Simulation summary

ordered Ba₀.₅Ca₀.₅TiO₃ in P4mm, no. 99 by rigid-ion Morse (force field) (remark: doubtful: it relaxed to a cell whose proportions differ from the given one's by over 8%) → atomic volume 12.1 Å^3/atom
ordered Mg₀.₅Zn₀.₅O in P3m1, no. 156 by PBE → unit-cell edge length a 3.297 Å, lattice constant c 15.66 Å, mass per unit volume 4.112 g/cm^3, ⟨d_NN⟩ 1.996 Å
As1 Ga1 P2 Se6 in P2₁, no. 4 by PBEsol → harmonic average of the effective mass of holes over crystal directions 0.660 m_0
Sn₃PtSe₈ (tin platinum selenide) in C2/m, no. 12, -0.5% (001) biaxial strain by HSE06@PBE → theoretical band gap E_g 0.85 eV
platinum disulphide, 2D form by r2SCAN → CBM depth below vacuum 4.60 eV
Pb2Zr2Se3Te3 in Amm2 by MACE-MPA-0 (machine-learned potential) (remark: doubtful: it includes the strain energy of another functional's geometry) → formation energy per atom -0.72 eV per atom
NaLiAg2Te2 in P-3m1 by LDA (remark: doubtful: it includes the strain energy of another functional's geometry) → formation energy per atom -0.49 eV per atom
SnLa₂TiO₆ (tin lanthanum titanium oxide) in R3̄, no. 148 by SevenNet-l3i5 (machine-learned potential) → Hill shear modulus 33.66 GPa, VRH Young's modulus 89.84 GPa, elastic stiffness c11 189.1 GPa, elastic stiffness c12 108.8 GPa, elastic stiffness c13 36.97 GPa, elastic stiffness c33 121.4 GPa
ordered Si₀.₅Sn₀.₅ in Fm3̄m, no. 225, -1.5% (001) biaxial strain by PBE → mass per unit volume 5.552 g/cm^3, ⟨d_NN⟩ 2.784 Å, shortest center-to-vertex distance in the Si coordination polyhedron 2.784 Å, d_max from Si to its first coordination shell 2.832 Å, ε_⊥ (normal to the (001) plane) 0.182 %
Sc2VN3 in P-3m1, +3.6% uniaxial strain along [11-20], other dimensions held by PBE → DOS near E_F (about ±0.2 eV) 0.294 states/eV per atom
intermetallic AgAl₄ in P6̄m2, no. 187, +2% biaxial strain parallel to (112̄0), zero out-of-plane strain by PBEsol → ⟨d_NN⟩ 2.846 Å, shortest center-to-vertex distance in the Ag coordination polyhedron 2.802 Å, d_max from Ag to its first coordination shell 2.929 Å
calcite-type iron(III) borate, +1.6% [0001] uniaxial strain, lateral dimensions fixed by LDA (remark: not the ground state) → DOS near E_F (about ±0.2 eV) 0.355 states/eV per atom, spin polarization near E_F -28.28 %, max. atomic spin moment m_s 4.189 Bohr magnetons [expt.: unstrained FeBO3 (R-3c): ordered moment 4.7 μB (for Fe, at 77 K)]
wurtzite aluminium antimonide in P6₃mc, no. 186, hexagonal wurtzite as starting point by WC → formation energy per atom -0.13 eV per atom [expt.: AlSb (F-43m): formation enthalpy -50.2 kJ/mol, or -0.26 eV/atom]
ordered Sc₀.₅Al₀.₅N in P4/mmm, no. 123 by PBE → theoretical band gap E_g 0.71 eV
ordered Si₀.₅Ge₀.₅O₂ in P4̄2₁m, no. 113 by MACE-MPA-0+D3(BJ) (machine-learned potential) → formation energy per atom -2.39 eV per atom
elemental sulfur in P3₂21, no. 154 by LDA (remark: doubtful: it relaxed to a cell whose proportions differ from the given one's by over 8%) → electron effective mass 1.01 m_0